{"formula": "dibarium ferrite", "sg": "P4/mmm", "case": "90° spin spiral", "xc": "PBEsol", "remark": "doubtful", "energy relative to the FM-initialized state [meV per Fe atom]": 32.88}
{"formula": "SrCaY4O8", "sg": "Amm2", "xc": "PET-OMAD-S (machine-learned potential)", "atomic volume [Å³/atom]": 14.2}
{"formula": "C6H14O5", "sg": "C2", "xc": "PET-OMat-S+D3(BJ) (machine-learned potential)", "atomic volume [Å³/atom]": 7.5, "lab value": "volume 7.92 Å³/atom (296 K, diffraction)"}
{"formula": "Ti3Cr3C4", "sg": "P3m1", "xc": "HSE06", "calculated electronic band gap [eV]": 0.00}
{"formula": "ScGaAlN3", "sg": "P3m1", "case": "[0001]–[11-20] shear strain: +3.6%", "xc": "PBEsol", "static dielectric constant κ": 42.5}
{"formula": "Ti2Si2MoC5", "sg": "P3m1", "case": "ordered P3m1 structure with 12% unlike-atom pairs", "xc": "HSE06", "density of states within about 0.4 eV of the Fermi energy [states/eV per atom]": 0.201}
{"formula": "MoCr4In", "sg": "F-43m", "case": "same cell size and shape as MoCr4Al", "xc": "PET-OMat-S (machine-learned potential)", "K0 [GPa]": 266}
{"formula": "chalcopyrite silver aluminum selenide", "sg": "I-42d", "case": "-1.6% strain applied along the [110] axis", "xc": "HSE06", "calculated electronic band gap [eV]": 2.36, "lab value": "unstrained AgAlSe2 (I-42d): band gap 2.55 eV"}
{"formula": "Ag2Cu2Zn", "sg": "R-3m", "xc": "PBEsol", "minimum optical phonon frequency ω_min at the Γ point (imaginary modes negative) [1/cm]": 50.25}
{"formula": "CZTS", "sg": "I-42m", "case": "under uniaxial strain of +2.25% in the [110] direction, other dimensions fixed", "xc": "r2SCAN", "energy relative to the unstrained structure [meV/atom]": 3.803, "stress along the uniaxial loading direction (positive for tension) [GPa]": 2.832}
{"formula": "BaMg2Ag3", "sg": "P4/mmm", "xc": "r²SCAN+rVV10", "remark": "doubtful", "density of states within about 0.2 eV of the Fermi energy [states/eV per atom]": 0.401}
{"formula": "germane", "sg": "C2/c", "xc": "r²SCANh", "calculated lowest direct band-gap energy E_dir [eV]": 2.131}
{"formula": "Ca3Ni2O6", "sg": "R-3c", "xc": "MACE-MPA-0 (machine-learned potential)", "atomic volume [Å³/atom]": 11.5}
{"formula": "Bi2TeO6", "sg": "Cmce", "case": "(100) plane strained biaxially by -3%", "xc": "PBEsol", "atomic volume [Å³/atom]": 12.9}
{"formula": "Hf3Ta4TiSi4", "sg": "Amm2", "case": "+2% biaxial strain in the (001) plane", "xc": "r2SCAN", "unit-cell parameter a [angstrom]": 5.221, "cell length b [angstrom]": 9.030, "length of lattice vector c [angstrom]": 8.783, "mass density [g cm⁻³]": 11.38, "average nearest-neighbor distance [angstrom]": 2.639, "shortest Ta–neighbor distance in the first coordination shell [angstrom]": 2.657}
{"formula": "NaFeAlH6", "sg": "P312", "case": "+1.5% (0001) biaxial strain, out-of-plane dimension fixed", "xc": "HSE06", "calculated electronic band gap [eV]": 3.48}
{"formula": "Fe2ZnSi", "sg": "P4/mmm", "xc": "LDA", "orbital magnetic moment μL of the most magnetic species [μ_B]": 0.040}
{"formula": "Ge2S3Se", "case": "free-standing 2D crystal", "xc": "r2SCAN", "remark": "doubtful", "average electron effective mass [m_0]": 0.28}
{"formula": "Zr4PdPt3Ge4", "sg": "Pm", "xc": "SCAN", "remark": "doubtful: the average over energy may be far from the value at the Fermi level itself, and can even change the other way", "density of states within about 0.4 eV of the Fermi energy [states/eV per atom]": 0.247}
{"formula": "WTa2S4Se2", "sg": "P-6m2", "case": "-4.5% (0001) biaxial strain, out-of-plane dimension fixed", "xc": "rev-vdW-DF2", "density of states within about 0.2 eV of the Fermi energy [states/eV per atom]": 0.550, "energy relative to the unstrained structure [meV/atom]": 68.46, "average of the two in-plane principal stresses (tension taken as positive) [GPa]": -13.15}
{"formula": "B3P2As", "sg": "Pmm2", "xc": "evGW@r²SCAN", "calculated lowest direct band-gap energy E_dir [eV]": 2.059}
{"formula": "epsilon-molybdenum trioxide", "xc": "r²SCAN+rVV10", "shortest Mo–neighbor distance in the first coordination shell [angstrom]": 1.674, "first-shell Mo bond distance (max.) [angstrom]": 1.942}
{"formula": "Si3N", "sg": "Cmmm", "case": "at 1.5 GPa", "xc": "rev-vdW-DF2", "atomic volume [Å³/atom]": 26.7}
{"formula": "tin selenide", "sg": "Pm-3m", "xc": "PBEsol", "remark": "doubtful", "average electron speed at the Fermi level [10⁵ m/s]": 7.711}
{"formula": "BaGa2Se4", "sg": "Cccm", "xc": "vdW-DF2", "atomic volume [Å³/atom]": 32.2}
{"formula": "La2SbSe", "sg": "Fd-3m", "xc": "SevenNet-0 (machine-learned potential)", "formation enthalpy [eV atom⁻¹]": -1.66}
{"formula": "C4H5BrN2O", "sg": "P-1", "xc": "rVV10", "remark": "doubtful", "average electron effective mass [m_0]": 4.14}
{"formula": "TiCo2Al5", "sg": "P2/m", "xc": "HSE06", "K0 [GPa]": 137}
{"formula": "InGaTeS", "sg": "Pm", "case": "Pm order with 100% unlike pairs", "xc": "HSE06+D3", "atomic volume [Å³/atom]": 28.9}
{"formula": "LaPd", "sg": "P63/mmc", "xc": "r²SCAN+rVV10", "atomic volume [Å³/atom]": 26.4}
{"formula": "Y4AuAsSe2", "sg": "Cmmm", "xc": "PET-OMAD-S (machine-learned potential)", "ΔE relative to the P2/m configuration [meV/atom]": -9.800}
{"formula": "Hf2Zr2TiSe10", "sg": "R3m", "xc": "r2SCAN", "mass density [g cm⁻³]": 6.991, "average nearest-neighbor distance [angstrom]": 2.647, "unit-cell parameter a [angstrom]": 4.964, "length of lattice vector c [angstrom]": 45.99, "mean first-shell distance at the Se site [angstrom]": 2.976}